Simulation summary

According to r²SCAN+SOC, CrB-type manganese monoboride (+3% biaxial strain in the (001) plane) has a net magnetic moment μ of 1.06 Bohr magnetons per atom. In experiments on unstrained MnB (Cmcm), the saturation moment per atom is 0.77 μB (10 K, vibrating-sample magnetometry).
According to HSEsol, In2MnZnF6 [Fm-3m] (-1% uniaxial strain along [110]) has a net magnetic moment μ of 0.50 Bohr magnetons per atom.
At the PBEsol level, Ni₂FeGe [Fm-3m] shows a net magnetic moment μ of 0.79 Bohr magnetons per atom.
According to rev-vdW-DF2+U, YZrCo2 [P4/mmm] (remark: doubtful) has a net magnetic moment μ of 0.21 Bohr magnetons per atom.
At the HSE06+D3(BJ) level, VRbOI₄ [C2/m] shows a net magnetic moment μ of 0.17 Bohr magnetons per atom.
According to PBEsol, Fe₆CoW [Fmmm] (remark: doubtful) has a net magnetic moment μ of 0.18 Bohr magnetons per atom.
According to r2SCAN, Ni₃Pt₅ [P4/mmm] (spins alternating (110) planes) has a net magnetic moment μ of 0.00 Bohr magnetons per atom.
According to PBEsol+SOC, Cu₃Au₄Fe [Pmmm] has a net magnetic moment μ of 0.37 Bohr magnetons per atom.